First-principles data

crystal & space group & case & experiment & functional & remark & result \\
\hline
LaNi6Cu6 & C2/m & - & - & r2SCAN & - & density of states within about 0.4 eV of the Fermi level 0.791 states/eV per atom \\
NbRh & Pmma, orthorhombic & - & - & PBEsol & - & density of states within about 0.4 eV of the Fermi level 0.885 states/eV per atom \\
Y$_{2}$Ir$_{3}$Rh & R-3m, rhombohedral & - & - & MACE-MPA-0 (machine-learned potential) & - & volume 18.2 Å³/atom \\
Ta$_{3}$Nb$_{2}$C$_{2}$N$_{3}$ & P3m1, trigonal & Zr on the Ta site (Zr$_\text{Ta}$) (site 1 of 3), 1 out of 12 & - & r2SCAN+SOC & doubtful: it includes the strain energy of another functional's geometry & substitution energy 0.35 eV \\
RbCO2 & Pbam & - & a = 11.288, b = 6.295, c = 3.622 Å (diffraction, on the paper's own axes) & HSE06 & - & lattice constant a 6.334 Å; lattice constant b 11.38 Å; lattice constant c 3.667 Å \\
SrTcO$_{3}$ & - & (110)-oriented slab, film thickness ~10 Å, plane indexed on the ordered lattice, S replacing the outermost O atoms & - & HSEsol & - & ionization energy 4.98 eV \\
Ni6Zn2C & Fm-3m & - & - & PBEsol & - & Poisson's ratio (Hill average) 0.319; longitudinal speed of sound in a polycrystal 6.116 km/s; transverse speed of sound in a polycrystal 3.155 km/s; elastic Debye temperature 482.0 K \\
Hf$_{3}$Zr$_{3}$NiSb$_{2}$ & P31m, trigonal & neutral Ni-on-Hf antisite (Ni$_\text{Hf}$), 27-atom supercell, referenced to the pure elements & - & HSE06 & doubtful: it includes the strain energy of another functional's geometry & defect formation energy 1.42 eV \\
chalcopyrite ZnGeSb$_{2}$ & I-42d, tetragonal & neutral Zn vacancy (V$_\text{Zn}$), 32-atom supercell, referenced to the pure elements & - & HSE06 & doubtful: it includes the strain energy of another functional's geometry & defect formation energy 1.92 eV \\
Hf$_{2}$TiC$_{3}$ & P-3m1, trigonal & Si on the C site (Si$_\text{C}$) (site 3 of 4), 1 out of 24 & - & r2SCAN+SOC & - & density of states within about 0.4 eV of the Fermi level 0.151 states/eV per atom \\
Fe2AgAl3 & P4/mmm & (110) surface, 8.1 Å film & - & r2SCAN & - & net moment 0.69 μB/atom \\
In2GaAlN4 & P-42m & neutral Ga vacancy, 32-atom cell & - & LDA & - & net spin moment of the cell 3 μB; largest spin moment on one atom 0.384 μB \\
In$_{2}$Ga$_{3}$AsSb$_{4}$(010) & Imm2, orthorhombic & d$_{slab}$ = 4.4 Å & - & r2SCAN+D4 & doubtful: it includes the strain energy of another functional's geometry & surface energy 0.52 J/m2 \\
CdAs$_{2}$ (cadmium diarsenide) & I4$_{1}$22, tetragonal & Mo on the Cd site (Mo$_\text{Cd}$), 1 out of 16 & - & PBEsol & doubtful & substitution energy 2.79 eV \\
Sr$_{2}$Bi$_{2}$O$_{2}$S$_{3}$ & C2/m, monoclinic & - & - & TASK & - & calculated widest gap near the Fermi level 2.474 eV; calculated gap between filled and empty levels 2.474 eV \\
Fe3Sn & - & (10-10) film, about 9 Å thick, with Pb for the outermost Sn & - & BLYP & - & work function 3.82 eV \\
Zr$_{2}$NbRh & P4/mmm, tetragonal & - & - & OFR2 & doubtful: it includes the strain energy of another functional's geometry & energy of formation -0.38 eV/atom \\
GaInAs2 & Pmc21 & (110) surface, 7.2 Å film & bulk Ga0.5In0.5As (alloy, F-43m): band gap = 0.81 eV & r2SCAN & - & calculated band gap 1.30 eV \\
ThIr$_{2}$Ge$_{2}$ & P4/nmm, tetragonal & - & - & r2SCAN & - & energy of formation -0.89 eV/atom \\
LaRhGa(11-20) & P6$_{3}$/mmc, hexagonal & d$_{slab}$ = 6.5 Å & - & HSE06 & doubtful: the cell's symmetry or starting geometry may have kept it from a lower structure & density of states within about 0.2 eV of the Fermi level 0.694 states/eV per atom \\
NbTe$_{5}$ & Cmcm, orthorhombic & Ta on the Nb site (Ta$_\text{Nb}$), 1 out of 6 & - & HSE06+D3(BJ) & - & substitution energy 0.24 eV \\
CaNi$_{4}$O$_{8}$ & R-3m, rhombohedral & P on the O site (P$_\text{O}$) (site 2 of 2), P doping level: 3.12% & - & HSE06 & - & net spin moment of the cell 7 μB; largest spin moment on one atom 1.703 μB \\
Zr$_{2}$TiN(11-20) & P6$_{3}$/mmc, hexagonal & d$_{slab}$ = 4.8 Å & - & r2SCAN & - & calculated band gap 0.00 eV \\
LaPdAuGe2 & P4/nmm & (100) surface, 4.4 Å film & - & HSE06 & - & work function 4.15 eV \\